DFT results

With WC+SOC, we obtain for Ru2CuAl6 (C2/m) (sheared by +3% between the [010] and [100] axes) a near-Fermi-level density of states (DOS, window half-width ≈ 0.2 eV) of 0.209 states/eV per atom.
With r2SCAN, we obtain for KPb2 (Fd-3m) (remark: doubtful) a near-Fermi-level density of states (DOS, window half-width ≈ 0.2 eV) of 0.822 states/eV per atom.
With PBE, we obtain for β-Si3N4 (P63/m) (+1.2% uniaxial strain along [1-100]) an average transverse strain of -0.325 %.
Calculations on ordered In0.25Ga0.75Se (P3m1) with PBE+D3(BJ) yield an orientationally averaged effective hole mass (harmonic average) of 0.188 mₑ.
Measurements on NiSi2 (Fm-3m) find a volume of 13.17 Å³/atom (diffraction). With PBE, we obtain for NiSi2 (Fm-3m) a cell volume per atom of 13.5 A^3/atom.
Calculations on W3MoO12 (Amm2) with PET-MAD-S 1.6 (machine-learned potential) yield a lowest optical phonon frequency at Γ (imaginary shown as negative) of -149.3 1/cm.
Calculations on SrBaRhO4 (I4mm) ((001) biaxial strain, ε∥ = +2.4%, ε⊥ = 0) with PBEsol (remark: doubtful) yield a near-Fermi-level density of states (DOS, window half-width ≈ 0.2 eV) of 0.654 states/eV per atom, a spin polarization near EF of -36.26 % and a maximum spin magnetic moment on a single atom of 0.520 μ_B.
With rev-vdW-DF2, we obtain for Hf3MoS8 (P-3m1) (remark: doubtful: it includes the strain energy of another functional's geometry) a formation energy of -1.50 eV atom⁻¹.
Calculations on HfSnO4 (P21/c) with MACE-MPA-0+D3(BJ) (machine-learned potential) yield a formation energy of -2.81 eV atom⁻¹.
Calculations on ordered Sc0.5In0.5N (R-3m) (-2.25% axial strain along [0001] at fixed cross-section) with SevenNet-0 (machine-learned potential) yield an energy difference ΔE with respect to the unstrained lattice of 5.747 meV/atom and an axial stress under uniaxial loading (tensile positive) of -6.781 GPa.
With PBE, we obtain for Ag2CuIn (P3m1) a near-Fermi-level density of states (DOS, window half-width ≈ 0.4 eV) of 0.297 states/eV per atom.
With PBEsol, we obtain for Hf3TiO8 (Pmm2) a calculated band gap Eg of 2.69 eV.